* Zr₂Ti₂C₃N (R-3m): rev-vdW-DF2 calculated band gap 0.00 eV
* Rb₄MoS₄ (P-43m), sheared by +3.6% between the [110] and [001] axes: r2SCAN meta-GGA magnetization M 0.22 μB/atom
* KBaBi (P-62m): N12 elastic constant C44 12.53 GPa, ν (Hill average) 0.259, longitudinal wave velocity of the polycrystalline aggregate 2.569 km/s, polycrystalline transverse sound velocity 1.466 km/s, Θ_D (elastic) 138.5 K
* InSbTe₂ (Fd-3m): GGA-PBEsol calculated band gap 0.00 eV
* URhAl (P-62m), +0.75% uniaxial strain along [0001]: TM magnetization M 0.66 μB/atom; vs experimental value: URhAl (P-62m): net moment 0.35 μB/atom (at 2 K, by magnetometry, on a single crystal)
* NaSbS₂ (C2/m): HSE06@PBE calculated min. direct gap 0.764 eV; vs experimental value: NaSbS2 (alloy, Fm-3m): smallest direct gap 2.0 eV (film, optical absorption)
* C54 TiGe₂: PBEsol+DMFT largest lasting magnetic moment of any d shell in the paramagnetic regime 0.079 μB, highest instantaneous on-site magnetic moment of the d electrons 1.638 μB, m*/m_band 1.115
* SnTe₃ (P4/nmm), initial space group P21/m: HSE06 hybrid DFT density of states within about 0.2 eV of the Fermi energy 0.379 states/eV per atom
* C₁₅H₇Cl₂N₄O₂ (P2₁/c): PET-MAD-S 1.6+D3(BJ) (machine-learned potential) lowest optical phonon frequency at Γ (imaginary shown as negative) 22.74 cm^-1
* BaAsO3 (Fm-3m): GGA-PBEsol average volume per atom 13.0 Å³/atom
* CsK₃S₂ (I-42d): r2SCAN meta-GGA (remark: doubtful) harmonic mean of the directional hole effective masses 2.930 m_e
* Ni3Sb (P63/mmc), at 15 GPa: r2SCAN meta-GGA density of states within about 0.2 eV of the Fermi energy 0.671 states/eV per atom
* Mg2Y3In (Cmmm): MACE-MPA-0 (machine-learned potential) average volume per atom 27.2 Å³/atom
* MnPt₇ (I4/mmm), +1.5% uniaxial strain parallel to [110]: GGA-PBEsol unit-cell parameter a 3.914 Å, c-axis lattice parameter 15.48 Å, theoretical density 19.89 g cm⁻³, mean nearest-neighbour distance 2.721 Å, shortest Mn–neighbor distance in the first coordination shell 2.713 Å, largest Mn–ligand distance in the first coordination shell 2.792 Å
* P4SO6 (P21/c), at 1 GPa: r2SCAN+D3(BJ) average electron effective mass 1.31 m_e
* TaMn2AlB4 (Pmmm): rSCAN magnetization M 0.57 μB/atom
* Y₃ScGeBiS₂ (Pm): r2SCAN meta-GGA average volume per atom 24.0 Å³/atom
* Mg₃Cd₂ZnO₆ (P3m1): MACE-MPA-0+D3(BJ) (machine-learned potential) lowest optical phonon frequency at Γ (imaginary shown as negative) 29.00 cm^-1
* C₂H₈MnN₂O₄Te₂ (P2₁/c), at 8 gigapascals: r2SCAN+rVV10 average volume per atom 10.6 Å³/atom
* BaCuZn₂ (Cmcm): GGA-PBEsol average volume per atom 22.0 Å³/atom
* HgZn₄S₂Te₃ (R3m), biaxial ε_∥ = -0.5%, (0001) plane: GGA-PBEsol average volume per atom 25.4 Å³/atom
* BeZnPb₂As₄ (I-42m): r2SCAN meta-GGA theoretical density 6.529 g cm⁻³, mean nearest-neighbour distance 2.418 Å, unit-cell parameter a 5.899 Å, c-axis lattice parameter 11.53 Å, average distance from the Pb site to its 4 nearest neighbors 2.705 Å
* Be₂HgZn₂Se₅ (R3m), +0.75% uniaxial strain parallel to [11-20]: PET-OMat-S (machine-learned potential) E(ε) − E(0) 0.259 meV atom⁻¹, uniaxial stress (+ tensile, − compressive) 0.505 GPa
* C10H10F6IN2P (C2/m): DFT-LDA harmonic mean of the directional hole effective masses 1.645 m_e
* Pb₅GeO₈ (P-1), biaxial ε_∥ = -2%, (001) plane: rev-vdW-DF2 (remark: doubtful) harmonic mean of the directional hole effective masses 1.643 m_e
* Sn3Ni2 (P-3m1): rSCAN density of states within about 0.2 eV of the Fermi energy 0.511 states/eV per atom
* AgAlSnSe₄ (I-4): SCAN (remark: doubtful) harmonic mean of the directional hole effective masses 0.387 m_e
* TiVRh (P2/c), at 20 GPa: r2SCAN meta-GGA largest Ti–ligand distance in the first coordination shell 3.103 Å, ΔV/V -8.585 %
* Pb₂LiCuS₂F₂ (P-4m2), biaxial ε_∥ = -2.4%, (001) plane: CHGNet 0.3.0+D3(BJ) (machine-learned potential) E(ε) − E(0) 3.436 meV atom⁻¹, mean biaxial stress (tension positive) -1.354 GPa
* BaZrF₆ (Fm-3m), biaxial ε_∥ = -2.25%, (110) plane: HSE06 hybrid DFT theoretical density 2.977 g cm⁻³, mean nearest-neighbour distance 2.069 Å, shortest Ba–neighbor distance in the first coordination shell 2.505 Å, largest Ba–ligand distance in the first coordination shell 2.596 Å, out-of-plane strain normal to (110) 2.236 %
* BaAlInPo₄ (P4₂22): HSE06 hybrid DFT strong-absorption onset (α = 10 μm⁻¹) 2.220 eV, R(589 nm) 34.78 %, refractive index at 589 nm 3.863, extinction coefficient k at 589 nm 0.207, refractive index at 193 nm 1.326, extinction coefficient k at 193 nm 2.087
* Sc₂ZrIn (P4/mmm): HSE12s (remark: without LO-TO splitting) ω_max(Γ) 213 cm^-1